formula & symmetry & measured & functional & bulk modulus B [GPa] \\
\hline
lanthanum aluminate & Imma & LaAlO3 (rhombohedral perovskite, R-3c): bulk modulus 177 GPa (XRD) & GGA-PBEsol & 196 \\
BNO4 & I-4 & - & SevenNet-l3i5+D3(BJ) (machine-learned potential) & 113 \\
Al2PdAu & Fm-3m & - & PET-OMat-S (machine-learned potential) & 140 \\
FeCo7 & Cmm2 & - & EAM (force field) & 181 \\
AuB3O6 & C2 & - & GGA-PBE & 88 \\
SnTi2PbO6 & Fm-3m & - & MACE-MPA-0 (machine-learned potential) & 183 \\
In4P2AsSb & P-4m2 & - & PBE+D4 & 55 \\
HfCu2MgO4 & P-6m2 & - & PET-OMat-S (machine-learned potential) & 132 \\
LaSc2LuO6 & R3 & - & MACE-MPA-0+D3(BJ) (machine-learned potential) & 144 \\
Ga3ScMg2O8 & R-3m & - & SevenNet-l3i5 (machine-learned potential) & 152 \\
InScYN3 & P3m1 & - & GGA-PBE & 170 \\
TiVTa2Si4 & Pmm2 & - & PET-OMAD-S (machine-learned potential) & 173 \\
Zn3SSeTe & P3m1 & - & Stillinger-Weber (force field) & 91 \\
AlB2-type yttrium diboride & - & - & r²SCAN & 167 \\
PdNi3Si4 & Pm & - & PET-OMat-S (machine-learned potential) & 158 \\
In2GeS & R3m & - & SevenNet-0 (machine-learned potential) & 37 \\
TaCsTe3 & P6_3/mmc & - & GGA-PBEsol & 19 \\
SiGe9 & Imm2 & - & GFN1-xTB (tight binding) & 69 \\
CSi5 & Imm2 & - & PET-OMat-S (machine-learned potential) & 110 \\
NiPdCo2 & Cmmm & - & MACE-MPA-0 (machine-learned potential) & 195 \\
VZrHfN3 & Imm2 & - & MACE-MPA-0 (machine-learned potential) & 242 \\
WZ gallium arsenide & - & GaAs (cubic, F-43m): bulk modulus 75 GPa & GFN1-xTB (tight binding) & 54 \\
magnesium silicon nitride & P3m1 & MgSiN2 (Pna21): bulk modulus 184 GPa (powder) & GGA-PBEsol & 159 \\
Hg4S3Se & P3m1 & - & GGA-PBE & 47 \\
Ir3RuO8 & R-3 & - & MACE-MPA-0 (machine-learned potential) & 264 \\
CsP2BiSe6 & P21 & - & PET-OMat-S (machine-learned potential) & 10 \\
ZnCdMgO3 & Cm & - & SevenNet-l3i5 (machine-learned potential) & 112 \\
titanium nitride & - & bulk modulus 318 GPa (rock-salt) & GGA-PBE & 280 \\
InGa2AlS6 & R3 & - & MACE-MPA-0 (machine-learned potential) & 82 \\
Hf2YKO6 & P4/mmm & - & SevenNet-0 (machine-learned potential) & 170 \\
AuCu3-type Pd3La & - & - & GGA-PBE & 108 \\
rutile (titanium dioxide) & - & bulk modulus 215 GPa (rutile) & MACE-MPA-0 (machine-learned potential) & 199 \\